Formula  Space group  Case  Theory  Remark  Result  observed
ZnMn2Te4  Fd-3m  -  GGA-PBEsol  doubtful: it includes the strain energy of another functional's geometry  ΔHf -0.13 eV per atom  -
InScO3  C2/m  -  optB86b-vdW  -  directional harmonic mean hole mass ⟨1/mh*⟩⁻¹ 2.774 m₀  -
CaMn2Al2O7  C2/c  -  PBE+U  -  net spin moment 0.67 μB/atom  -
tetragonal perovskite lead titanate  -  -  GGA-PBEsol  -  calculated minimum direct energy gap 2.206 eV  -
ZnTe  F-43m  +3% biaxial strain in the (001) plane  GGA-PBEsol  -  lowest optical-branch frequency at the BZ center (negative for an imaginary mode) 176.4 cm-1  -
Mn3Sr2F10  C2/m  -  r²SCAN  -  net spin moment 0.00 μB/atom  -
TiZrNbHfO8  I-4  (001)-plane biaxial strain: +3.6%  SevenNet-l3i5 (machine-learned potential)  -  strain energy per atom 33.43 meV/atom; average in-plane stress (tensile positive) 12.48 GPa  -
Cu2Ni3Co3  Pmm2  (100)-plane biaxial strain: -1%  GGA-PBEsol  -  maximum distance from Cu to its first-shell neighbors 2.507 Å; εzz (z normal to the (100) plane) 0.754 %  -
SnGeN2  P2_1/c  -  PBE0  -  calculated band-gap energy 2.52 eV  -
H2InFeO4  Pm  -  GGA-PBE  not the ground state; doubtful  directional harmonic mean hole mass ⟨1/mh*⟩⁻¹ 1.695 m₀  -
ZrHfSi2  Cmmm  -  r²SCAN  -  average DOS within approximately ±0.2 eV of the Fermi level 0.420 states/eV per atom; mean magnitude of the group velocity on the Fermi surface 4.676 10⁵ m/s  -
strontium titanate  P3m1  -  GGA-PBE  -  ΔHf -2.73 eV per atom  SrTiO3 (Pm-3m): formation enthalpy -1672.4 kJ/mol (298 K)
Al4CdMgO8  F-43m  -  r²SCAN  without LO-TO splitting  highest optical phonon frequency at Γ 844 cm-1  -
3R-copper indium oxide  -  -  r²SCAN  -  volume 13.8 Å3/atom  volume 13.60 Å³/atom (diffraction)
C7Si5  C2  -  GGA-PBEsol  -  volumetric mass density 3.208 g cm⁻³; average nearest-neighbor distance 1.743 Å; unit cell dimension a 9.501 Å; b-axis length 4.282 Å; lattice parameter c 6.017 Å; conventional unit cell angle β 108.3 deg  -
AlSc4BN6  P3m1  -  r²SCAN  -  ΔHf -1.43 eV per atom  -
Hg3P2  Pn-3m  -  MACE-MPA-0 (machine-learned potential)  -  polycrystalline longitudinal sound velocity 2.753 km/s; polycrystalline transverse sound velocity 1.200 km/s; Debye temperature derived from elastic moduli 136.9 K  -
InCu2BiO4  P2/m  -  GGA-PBE  -  volumetric mass density 6.704 g cm⁻³; average nearest-neighbor distance 1.952 Å; unit cell dimension a 6.186 Å; b-axis length 3.531 Å; lattice parameter c 6.209 Å; conventional unit cell angle β 109.9 deg  -
FeCoNi  P3m1  -  MACE-MPA-0 (machine-learned potential)  -  stiffness matrix element C44 60.48 GPa  -
Al2Ga2PSb3  Pm  (001)-plane biaxial strain: +2.25%  r²SCAN  without LO-TO splitting  highest optical phonon frequency at Γ 375 cm-1  -
HgTe  Pm-3m  -  r²SCAN  -  average DOS within approximately ±0.2 eV of the Fermi level 0.777 states/eV per atom; mean magnitude of the group velocity on the Fermi surface 7.558 10⁵ m/s  -
Pb2ZrTiO6  P4mm  -2% biaxial strain in the (100) plane  GLLB-SC  -  calculated minimum direct energy gap 4.475 eV  -
calcium titanate  Pm-3m  lattice fixed to that of SrTiO3  GGA-PBEsol  -  lowest optical-branch frequency at the BZ center (negative for an imaginary mode) -160.8 cm-1  -
NaAlNBr  R3m  -  HSE  -  calculated minimum direct energy gap 0.343 eV  -